Simulation summary

[DFT-PBEsol] orthorhombic GeSe, ultrathin sheet, N = 2 layers: calculated smallest direct gap = 0.950 eV; vs expt.: GeSe (Pnma): smallest direct gap 1.52 eV (nanostructure, 4 layers, diffuse reflectance)
[DFT-PBE] B27 TiSi, neutral titanium-site vacancy (V_Ti), in the titanium-rich limit, using a cell of 32 atoms: formation energy = 3.26 eV
[revPBE] GaIn2P2As (100) surface in Imm2, #44, thickness t = 8.2 Å: electron affinity χ = 3.78 eV
[DFT-r2SCAN] Zn2Cd4SeSTe4 in C2, #5: E_f = -0.62 eV atom⁻¹
[DFT-PBE] CuW in P4/mmm, #123: electronic density of states near the Fermi level (within about 0.2 eV) = 0.804 states/eV per atom, mean magnitude of the group velocity on the Fermi surface = 4.805 10⁵ m/s
[HSE06@PBE] GaInSe2 in P3m1, #156, ultrathin sheet, N = 3 layers: calculated energy band gap = 1.41 eV
[DFT-HSE06] Zn2MgO3 in C2/m, #12, neutral oxygen-site vacancy (V_O) (site 2 of 4), supercell of 24 atoms: calculated largest energy gap near the Fermi level = 2.370 eV, calculated electronic gap between occupied and empty levels = 2.370 eV; vs expt.: Zn2MgO3 (alloy, P63mc): band gap 3.99 eV (film, optical transmission)
[DFT-PBEsol] In2Ga3P5 in R3m, (11-20) surface, 7.9 Å film: VBM depth below vacuum = 5.33 eV
[SCAN] Si-I (110) surface, 17.4 Å thick hydrogen-passivated film: calculated energy band gap = 1.13 eV; vs expt.: bulk Si (Fd-3m): band gap 1.11 eV (300 K)
[PBE+D3(BJ)] BiSbSeTe2 in R3m, #160, ultrathin sheet, 1 layer thick (remark: doubtful): VBM depth below vacuum = 5.09 eV
[HSE06@PBE] BiLiSeTe (100) surface in Pmn2_1, #31, thickness t = 6.7 Å: VBM depth below vacuum = 5.18 eV
[DFT-PBE] ZnBa3P2S (110) surface in P4/mmm, #123, thickness t = 6.6 Å: mean NN distance = 2.704 Å, separation of the film's two opposite outermost atomic planes = 3.352 Å, smallest interatomic separation = 2.229 Å
[DFT-PBE] Cd3SSeTe in P1, #1, arsenic-on-tellurium substitution (As_Te) (site 1 of 2), 1 in every 4 substituted: energy of substitution = 1.15 eV
[DFT-PBEsol] TiWO4 (001) surface in P2_1/c, #14, thickness t = 4.9 Å: electron affinity χ = 4.44 eV
[HSEsol] beta-Sn3N4 in P6_3/m, #176: calculated energy band gap = 1.30 eV; vs expt.: Sn3N4 (Fd-3m): band gap 1.6 eV (powder, soft X-ray absorption and emission spectroscopy)
[DFT-PBEsol] InAl2Cu3O6 in C2/m, #12: calculated energy band gap = 1.33 eV
[rev-vdW-DF2] β-MgCl2: directionally averaged hole effective mass (harmonic mean) = 1.186 m0
[DFT-PBEsol] Cd2SSe in P-4m2, #115, manganese-on-cadmium substitution (Mn_Cd), doped with 6.25% manganese: calculated largest energy gap near the Fermi level = 0.425 eV, calculated electronic gap between occupied and empty levels = 0.425 eV
[MACE-MPA-0 (machine-learned potential)] SnSi5Ge6 in P-4m2, #115: E_f = 0.05 eV atom⁻¹
[DFT-PBE] Ti3HfSi4 in Pm, #6: electronic density of states near the Fermi level (within about 0.4 eV) = 0.401 states/eV per atom
[DFT-PBEsol] TaWSi4, (010) film, about 8 Å thick ({001} on the underlying tetragonal axes), with Al for the outermost Si (remark: doubtful): electronic density of states near the Fermi level (within about 0.2 eV) = 0.510 states/eV per atom
[DFT-PBEsol] Ge4TeSe3 in R3m, #160 (remark: doubtful: the gap is so narrow that the bands may be inverted): directionally averaged hole effective mass (harmonic mean) = 0.250 m0
[DFT-PBEsol] ThSi2 in I4_1/amd, #141, lanthanum-on-thorium substitution (La_Th), doped with 25% lanthanum: electronic density of states near the Fermi level (within about 0.4 eV) = 0.653 states/eV per atom
[DFT-PBEsol] monoclinic Cu2GeS3 in Cc: unit-cell parameter a = 6.402 Å, b = 11.16 Å, unit-cell parameter c = 6.435 Å, calculated density = 4.527 g/cm³, mean NN distance = 2.247 Å, cell angle beta (conventional cell) = 109.2 deg; vs expt.: a = 5.3 Å (on the paper's own axes), density 4.36 g/cm³
[DFT-PBE] SnCu2Li (10-10) surface in P6_3/mmc, #194, thickness t = 3.6 Å: WF = 4.05 eV
[r2SCAN+D3(BJ)] TiZrSe3Te in Pm, #6, tin-on-titanium substitution (Sn_Ti), 1 in every 4 substituted: unit-cell parameter a = 6.326 Å, b = 3.753 Å, unit-cell parameter c = 6.519 Å, average distance from the impurity site to the 6 nearest atoms = 2.759 Å, ΔV/V (per-atom volumes) = 2.793 %
[DFT-PBEsol] Ge2Si5 in Imm2, #44, neutral copper interstitial (Cu_i), in the silicon-rich limit, using a cell of 28 atoms: formation energy = 1.15 eV
[HSE06@PBE] monoclinic HfO2 in P2_1/c, #14, neutral oxygen-site vacancy (V_O) (4-fold site), supercell of 24 atoms: calculated largest energy gap near the Fermi level = 3.061 eV, calculated electronic gap between occupied and empty levels = 2.317 eV; vs expt.: undoped HfO2 (monoclinic, P21/c): band gap 5.8 eV
[DFT-PBEsol] SbTaO4 in Pc, #7: calculated density = 7.729 g/cm³, mean NN distance = 1.982 Å, unit-cell parameter a = 5.235 Å, b = 5.561 Å, cell angle beta (conventional cell) = 98.01 deg; vs expt.: SbTaO4 (stibiotantalite, Pna21): density 7.5 g/cm³ (single crystal, specific gravity)
[SevenNet-l3i5 (machine-learned potential)] antiperovskite Ca3SnO in Pm-3m: atomic volume = 22.8 Å³ per atom; vs expt.: volume 22.59 Å³/atom (diffraction)
[PET-OMat-S+D3(BJ) (machine-learned potential)] Hf3SSe5 in P3m1, #156, neutral selenium-site vacancy (V_Se) (site 3 of 5), 63-atom supercell, referenced to the pure elements: formation energy = 3.04 eV
[PBE+D3(BJ)] BiSbS3 in Cm, #8, ultrathin sheet, 1 layer thick: calculated energy band gap = 1.17 eV